Simulation summary

compound, symmetry, case, functional, remark, cell volume per atom [Å3/atom], experiment
CuAgAl10, C2/m, -, EAM (force field), -, 16.3, -
La3FeSn, P4mm, -, r²SCAN+rVV10, -, 28.3, -
mercury selenide (HgSe), Pnma, "(100) biaxial strain, ε = -1.5%", PET-OMAD-S+D3(BJ) (machine-learned potential), doubtful: it relaxed to a cell whose proportions differ from the given one's by over 8%, 24.6, unstrained HgSe (F-43m): volume 28.15 Å³/atom (diffraction)
magnesium mercury oxide (Mg3HgO4), Pmmm, -, DFT-PBEsol, -, 10.9, -